Task: estimate the GAM result for a neutral Pd vacancy (site 5 of 5) in Pd12In3Sn [P4/mmm] (32-atom cell, from the pure elements) (remark: doubtful: it includes the strain energy of another functional's geometry).
Answer: formation energy E_f 1.37 eV

Task: estimate the SCAN+rVV10 result for a (110)-oriented Sc2RuSn surface [P4/mmm, #123] (4.5 Å thick).
Answer: vacuum work function 3.83 eV

Q: What does PBEsol give for a thin film exposing the (10-10) face of BaGa5 (~8 Å thick) (remark: doubtful)?
A: The mean density of states in a window of roughly ±0.2 eV centred on EF is 0.300 states/eV per atom.

Q: What does PBEsol give for a (11-20)-oriented Li2CaAg2As2 surface [R-3m, #166] (11.0 Å thick) (remark: doubtful)?
A: The vacuum work function is 4.39 eV.

Q: What does PBEsol give for a neutral S interstitial (S_i) in La6GeAs3S2 [P-1, #2] (36-atom supercell, elemental reference states)?
A: The formation energy E_f is -0.65 eV.

Task: estimate the LDA result for a (010)-oriented Y2ScN3 surface [Immm, #71] (9.5 Å thick) (remark: doubtful: the gap is so narrow that the bands may be crossed or inverted).
Answer: theoretical Eg (direct) 0.113 eV

Task: estimate the r²SCAN result for Ba2MnWO6 [I4/mmm, #139] (remark: not the ground state).
Answer: max. atomic spin moment ms 4.362 Bohr magnetons
When Ba2MnWO6 (Fm-3m) is measured, the ordered moment is 4.5 μB (for Mn, give or take 0.1, at 2 K, by neutron diffraction, on a powder).

Q: What does PBEsol give for a thin film exposing the (10-10) face of LuAgSn (thickness ~8 Å, Au replacing the outermost Ag atoms)?
A: The mean nearest-neighbor separation is 2.827 angstrom, the out-of-plane distance between the outermost atoms is 6.857 angstrom and the nearest-neighbour separation between a substitutional atom and the host film is 2.733 angstrom.